Computed values

crystal, symmetry, method, atomic volume [Å³ per atom], expt.
silicon disulfide (SiS2), Pa-3, DFT (LDA), 15.2, SiS2 (I-42d): volume = 21.34 Å³/atom (diffraction)